| compound | space group | case | method | remark | net magnetization [Bohr magnetons per atom] | lab value |
|---|---|---|---|---|---|---|
| Cr2FeGaN | P4/mmm | +1.2% biaxial strain in the (001) plane | DFT (LDA) | - | 0.3 | - |
| Ir5Co7 | P3m1 | - | mBEEF | not the ground state | 1.2 | - |
| intermetallic Y₅CoHg₄ | P4/mmm, no. 123 | at p = 0.5 GPa | hybrid DFT (HSE06) | - | 0.1 | - |
| IrTl₂BiO₈ (iridium thallium bismuth oxide) | Cmmm, no. 65 | - | DFT (LDA) | doubtful: the smearing may have much effect on the result | 0.0 | - |
| UAg₂Si₂ (uranium silver silicide) | I4/mmm, no. 139 | - | PBEsol+SOC | - | 0.4 | - |
| intermetallic PtCoNi₁₄ | Amm2, no. 38 | - | hybrid DFT (HSE06) | - | 0.9 | - |
| intermetallic MnCu₃ | Pm3̄m, no. 221 | - | DFT-PBEsol | not the ground state | 1.0 | - |
| intermetallic Co₃Ni | P6̄m2, no. 187 | at p = 8 GPa | DFT-PBEsol | - | 1.3 | - |
| MnCo2Zn3 | Cmmm | - | DFT-PBEsol | - | 0.9 | - |
| intermetallic MnNi₅ | C2/m, no. 12 | - | DFT (r2SCAN) | - | 1.1 | - |
| Sc2CoVO6 | R3 | - | DFT (r2SCAN) | - | 0.4 | - |
| Mn5FePt2Ni8 | P-1 | -3% biaxial strain in the (001) plane | DFT (r2SCAN) | - | 1.8 | - |
| Fe4RhGa5 | P4/mmm | - | DFT (LDA) | - | 0.2 | - |
| V2MnS4Se2 | P3m1 | - | DFT (LDA) | - | 0.2 | - |
| Eu2H3Cl | P-3m1 | +0.8% biaxial strain in the (0001) plane | DFT-PBEsol | - | 2.3 | - |
| L10 CoPt | - | +2.25% shear deformation between [100] and [001] | r2SCAN+SOC | - | 1.2 | unstrained CoPt (P4/mmm): net moment = 1.2 μB/atom |
| VTe2 | Pnnm | - | DFT (r2SCAN) | not the ground state | 0.0 | - |
| intermetallic NiAuCo₃In | P6̄m2, no. 187 | - | LAK | - | 1.0 | - |
| TaVAu4Ni2 | C222 | - | DFT-PBEsol | - | 0.3 | - |
| cubic RbMnCl₃ | - | - | hybrid DFT (HSE06) | - | 0.0 | - |
| Co3Ru2 | P4/mmm | - | PBEsol+SOC | - | 0.7 | - |
| BaAg₂MnO₄ (barium silver manganese oxide) | I222, no. 23 | - | DFT (r2SCAN) | - | 0.4 | - |
| HfZrMoTiO₈ | P222, no. 16 | - | mTASK | - | 0.2 | - |
| Magnéli phase V₈O₁₅ | - | under uniaxial strain of +2.25% in the [010] direction | r2SCAN+D3(BJ) | - | 0.4 | - |
| intermetallic RhPd₃ | Pmmm, no. 47 | - | DFT-PBEsol | doubtful | 0.2 | - |
| intermetallic Mn₂FeNi₃ | P4/mmm, no. 123 | - | DFT (LDA) | - | 0.6 | - |
| BaCeCo₂O₆ (barium cerium cobalt oxide) | P4/mmm, no. 123 | at p = 6 GPa | DFT-PBEsol | - | 0.2 | - |
| Mn5FeCo4 | P4/mmm | - | SOGGA | - | 1.9 | - |
| intermetallic MnIr₄Al₅ | P4/mmm, no. 123 | - | OFR2 | - | 0.1 | - |
| intermetallic MnRu | Pm3̄m, no. 221 | - | HSE12 | doubtful | 1.6 | - |
| GdCoGe₃ (gadolinium cobalt germanide) | Pmn2₁, no. 31 | - | DFT (r2SCAN) | - | 1.4 | - |
| Rb₅RhSO₂ | P4/mmm, no. 123 | - | DFT-PBEsol | - | 0.2 | - |